Computed values

In experiments on HfGeSe (P4/nmm), the volume is 18.61 Å³/atom (diffraction). Within MACE-MPA-0 (machine-learned potential), HfGeSe in P4/nmm, #129 is found to have an atomic volume of 18.9 Å³/atom.
Within WC, a pyrite-type SiN₂(110) slab (6.3 Å slab) (remark: doubtful: it includes the strain energy of another functional's geometry) is found to have a surface energy σ of 4.75 J m⁻².